Simulation summary

| Formula | Space group | Case | Theory | Remark | Result | experiment |
|---|---|---|---|---|---|---|
| CrSbS3 | P3m1 | - | rev-vdW-DF2 | - | density of states within about 0.2 eV of the Fermi level 0.440 states/eV per atom; spin polarisation near the Fermi level 92.15 %; largest spin moment on one atom 2.883 μB | CrSbS3 (Pnma): ordered moment = 2.37 μB (for Cr, neutron powder diffraction) |
| KAg3Se2 | C2/m | - | PBE+D3 | doubtful: it includes the strain energy of another functional's geometry | energy of formation -0.4 eV per atom | - |
| Hf2ZrTiO8 | Pm | neutral hafnium vacancy (site 1 of 2), 24-atom cell, from the pure elements | SevenNet-l3i5 (machine-learned potential) | - | defect formation energy 15.7 eV | - |
| Cu2InAlO4 | C2/m | (010) slab, 6.1 Å film | MACE-MPA-0+D3(BJ) (machine-learned potential) | - | surface energy 1.1 J/m² | - |
| CdSnO3 | R32 | - | AM05 | - | energy of formation -1.3 eV per atom | - |
| Pt4GeSi3 | Pm | - | r²SCAN | - | volume 15 Å³ per atom | - |
| ZrVNi4 | C2/m | - | PBEsol | - | lattice constant a 8.309 Å; lattice constant b 3.153 Å; lattice constant c 6.176 Å; density 8.274 g/cm³; mean distance to the nearest neighbour 2.467 Å; β of the conventional cell 110.8 ° | - |
| MgCd2ZnS4 | P3m1 | (11-20) surface, 6.0 Å film | PBEsol | - | electron affinity 3.7 eV | - |
| MnS | R-3m | selenium-for-sulfur substitution, 1 in 14 | PBEsol | - | calculated widest gap near the Fermi level 0.343 eV; calculated gap between filled and empty levels 0.343 eV | - |
| CdZnGa4O8 | F-43m | - | PBEsol | - | lattice constant a 8.494 Å; density 6.338 g/cm³; mean distance to the nearest neighbour 2.002 Å; mean distance from Ga to its 6 nearest neighbours 2.007 Å | - |
| Si2CGe | R3m | (11-20) slab, 3.4 Å film | PBE | - | electron affinity 4.2 eV | - |
| MgFeF4 | Cmmm | (100) surface, 10.0 Å film | PBEsol | - | mean distance to the nearest neighbour 1.979 Å; distance between the film's outermost nuclei 9.238 Å; shortest distance between two atoms 1.881 Å | - |
| MgCdS2 | R3m | - | PBE | - | lattice constant a 4.112 Å; lattice constant c 20.10 Å | - |
| In | I4/mmm | (001) slab, 11.4 Å film | PW91 | doubtful: it includes the strain energy of another functional's geometry | surface energy 0.4 J/m² | In (I4/mmm): mean surface energy = 0.674 J/m² (high temperature, near melting point) |
| HfZrSi2 | Pmc21 | - | PBE | - | energy of formation -0.9 eV per atom | - |
| α-Ga2O3 | R-3c | (0001) surface, 13.4 Å film | PBE | - | ionization potential 7.0 eV | - |
| SnGeSTe | Cm | (010) slab, 8.4 Å film | PBEsol | - | ionization potential 4.8 eV | - |
| SiGeO4 | C2221 | - | PBEsol | doubtful: it includes the strain energy of another functional's geometry | energy of mixing from GeO2 and SiO2 in the P41212 structure 14.78 meV/atom | - |
| Ta2O5 | Cmmm | N substituting for O (site 1 of 3), 10% N | PBE0@PBE | doubtful | calculated widest gap near the Fermi level 2.348 eV | undoped Ta2O5 (phase not stated): band gap = 4.0 eV |
| Sc2InAlO6 | R3 | neutral indium vacancy, 40-atom cell | LDA | - | net spin moment of the cell 2.998 μB; largest spin moment on one atom 0.450 μB | - |
| Sc4Y2O9 | R3 | neutral scandium vacancy (5-fold site), 60-atom cell, from the pure elements | MACE-MPA-0 (machine-learned potential) | - | defect formation energy 9.8 eV | - |
| Ni6Al7In2 | R3 | - | PET-OMat-S (machine-learned potential) | - | transverse speed of sound in a polycrystal 3.596 km/s; elastic Debye temperature 484.9 K | - |
| WMoN2 | P63/mmc | - | r2SCAN+rVV10 | - | density of states within about 0.4 eV of the Fermi level 0.372 states/eV per atom | - |
| Be3ZnSTeSe2 | Cm | - | MACE-MPA-0+D3(BJ) (machine-learned potential) | - | volume 19 Å³ per atom | - |